DFT results

Within GGA-PBEsol, orthorhombic Pt$_{3}$Ge$_{2}$ in Cmcm is found to have a lattice parameter along the a axis of 3.457 Å, a b of 12.17 Å, a unit-cell edge length c of 7.597 Å, a mass per unit volume of 15.18 g/cm³, an average nearest-neighbour interatomic distance of 2.558 Å and a minimum first-shell coordination distance d$_{min}$ of Pt of 2.546 Å. cubic Ag$_{2}$CdPb in Fm-3m was studied in PET-OMat-S (machine-learned potential), where its atomic volume equals 22 Å^3/atom. A sheet of GeTe was studied in HSE06@PBE, where its calculated direct band gap equals 1.207 eV. tetragonal Mg$_{2}$B in P4$_{2}$/mnm was studied in PET-MAD-S 1.6 (machine-learned potential), where its incompressibility equals 58 GPa. cubic VNiSi in F-43m was studied in GGA-PBEsol, where its total magnetic moment per atom equals 0.3 μB per atom. Within PET-OMat-S (machine-learned potential), tetragonal Si$_{2}$GeSn in P-4m2 ((001) in-plane biaxial strain of +2.4%, no out-of-plane cell relaxation) is found to have an energy difference ΔE with respect to the unstrained lattice of 11.98 meV atom⁻¹ and a ⟨σ$_{∥}$⟩ (tension positive) of 3.054 GPa. MgB2F8 in P-3m1 was studied in PBE+D3(BJ), where its electron band mass equals 0.64 m_0. cubic Pd in Fm-3m was studied in MS2, where its atomic volume equals 15 Å^3/atom. Experiment gives it a volume of 14.75 Å³/atom (diffraction). hexagonal Hf$_{4}$AlN$_{3}$ in P6$_{3}$/mmc was studied in LAK, where its density of states within about 0.4 eV of the Fermi energy equals 0.228 states/eV per atom. Within GGA-PBEsol, orthorhombic CdHg$_{4}$Te$_{5}$ in Imm2 is found to have a minimum optical phonon frequency ω$_{min}$ at the Γ point (imaginary modes negative) of 20.11 cm^-1. β-CrAsO$_{4}$ was studied in PBE+U, where its lattice parameter along the a axis equals 9.132 Å, its b equals 6.432 Å and its unit-cell edge length c equals 4.867 Å. rhombohedral Mg$_{2}$PBr in R3m was studied in vdW-DF-cx (remark: doubtful), where its harmonic average of the effective mass of holes over crystal directions equals 0.396 m_0. tetragonal Sr$_{2}$ScNbO$_{6}$ in I4/m (+1.5% strain applied along the [100] axis) was studied in LAK, where its atomic volume equals 14 Å^3/atom. cubic LiMgAs in F-43m (+0.75% strain applied along the [001] axis) was studied in GGA-PBE, where its static relative permittivity equals 13. monoclinic PdPt$_{3}$SiGe$_{3}$ in Pm (biaxially strained by -1.5% in the (001) plane) was studied in GGA-PBEsol, where its calculated E$_{gap}$ equals 0.0 eV. trigonal YSc$_{2}$N$_{3}$ in P-3m1 was studied in HSE (remark: doubtful: the step to a band edge, which was taken from another method's bands, may not hold here), where its calculated E$_{gap}$ equals 0.9 eV.